First-principles data

CdGePSb [Pc], P1 configuration, 50% heteroatomic pairs; r2SCAN; energy relative to the I212121 ordering: 16.11 meV per atom
SiP₂O₆F₂ [P3̄], biaxial ε_∥ = -0.75%, (0001) plane; HSE06+D3; calculated minimum direct energy gap: 8.783 eV; total energy per atom referenced to zero strain: 0.679 meV per atom; average in-plane normal stress (+ tensile, − compressive): -1.028 GPa
TaCo₇ [Fm3̄m]; PET-OMat-S (machine-learned potential); E_f: -0.01 eV atom⁻¹
6H-ZnS, uniaxially strained by -1.5% along [112̄0]; PBEsol; direction-averaged hole mass m_h (harmonic mean): 0.427 m_0; total energy per atom referenced to zero strain: 1.357 meV per atom; tension-positive uniaxial stress: -1.443 GPa; vs lab value: unstrained ZnS (phase not stated): hole mass 0.58 m_e
LiNCO [R3m]; DD-RSH-CAM; calculated minimum direct energy gap: 9.005 eV
BaSeP2O8 [C2/m], -4.5% biaxial strain in the (001) plane; BEEF-vdW; cell volume per atom: 13.6 Å³/atom
Zr₄Ir₂Co [R3̄m], biaxial ε_∥ = -2%, (0001) plane; PBEsol; perpendicular strain ε_⊥ along the (0001) normal: 3.090 %
CaBi2Ta2O9 [I4/mmm]; HSE06; calculated minimum direct energy gap: 4.123 eV; median photon energy of the optical transitions: 7.965 eV
NaLaZr₂O₆ [R3], uniaxially strained by -1.5% along [11̄00]; r2SCAN; electron effective mass: 1.42 m_0
α-HgS, +3% shear, axes [11̄00] and [112̄0]; r²SCAN+D3(BJ); calculated minimum direct energy gap: 1.707 eV; vs lab value: unstrained HgS (hexagonal, P3121): band gap 2.0 eV (300 K)
YGaSnSi [P4/mmm], +2% biaxial strain in the (110) plane; MACE-MPA-0 (machine-learned potential); cell volume per atom: 21.9 Å³/atom
Fe₅PdNi₆ [Cmmm], uniaxially strained by -3% along [100]; PBEsol; total magnetic moment per atom: 1.44 μB per atom
Cr₄Mg₂CAs [P3̄m1]; HISS; N(E) within ~0.2 eV of E_F: 0.285 states/eV per atom; spin polarisation near the Fermi level: -1.09 %; maximum atom-resolved spin moment: 4.210 μ_B
Cd₂Hg₂ZnSe₅ [I4̄m2], uniaxially strained by -2% along [001]; Stillinger-Weber (force field); total energy per atom referenced to zero strain: 1.797 meV per atom; tension-positive uniaxial stress: -1.061 GPa
L12 Fe₃Ga, uniaxially strained by -0.75% along [111]; r2SCAN; N(E) within ~0.2 eV of E_F: 0.389 states/eV per atom; Fermi velocity averaged over the Fermi surface: 3.608 10⁵ m/s; spin polarisation near the Fermi level: -42.13 %; maximum atom-resolved spin moment: 2.572 μ_B; total energy per atom referenced to zero strain: 0.494 meV per atom; tension-positive uniaxial stress: -2.439 GPa; vs lab value: unstrained Fe3Ga (Fm-3m): ordered moment 2.5 μB (for Fe)
MgPd2Ag [Fm-3m]; PBEsol; cell volume per atom: 15.5 Å³/atom
Nb₃Ru₄In [R3̄m], biaxial ε_∥ = -1.5%, (0001) plane; PBEsol; cell volume per atom: 15.4 Å³/atom
CdFe₂O₄ [Imma], lattice parameters set to MgFe₂O₄ values; PBEsol; B_0: 232 GPa
Sr₆TaS₈ [Fm3̄m]; SOGGA; N(E) within ~0.4 eV of E_F: 0.411 states/eV per atom
SeOCl₂ [P2₁/m], 2 GPa; r²SCAN+D3(BJ); median photon energy of the optical transitions: 5.836 eV
VMnCoPd [Pmmm], on the lattice of VMnCoNi; LDA; N(E) within ~0.2 eV of E_F: 0.668 states/eV per atom; Fermi velocity averaged over the Fermi surface: 3.892 10⁵ m/s; spin polarisation near the Fermi level: 1.55 %; maximum atom-resolved spin moment: 1.169 μ_B; magnetocrystalline anisotropy energy (positive for an easy axis): -0.017 meV per atom; K_MCA (> 0 for an easy axis): -0.261 MJ/m³
Ba₂LuWO₆ [P4/mmm], uniaxially strained by +1% along [100]; r2SCAN; N(E) within ~0.2 eV of E_F: 0.233 states/eV per atom; total energy per atom referenced to zero strain: 0.801 meV per atom; tension-positive uniaxial stress: 2.138 GPa
V₃CrN₄ [R3̄m]; SCAN+rVV10 (remark: doubtful); N(E) within ~0.2 eV of E_F: 0.578 states/eV per atom; spin polarisation near the Fermi level: -35.31 %; maximum atom-resolved spin moment: 2.558 μ_B
Fe₅CoPt₄ [Cmmm], lattice parameters set to Fe₅CoNi₄ values; r2SCAN; N(E) within ~0.2 eV of E_F: 0.556 states/eV per atom; spin polarisation near the Fermi level: -36.05 %; maximum atom-resolved spin moment: 2.838 μ_B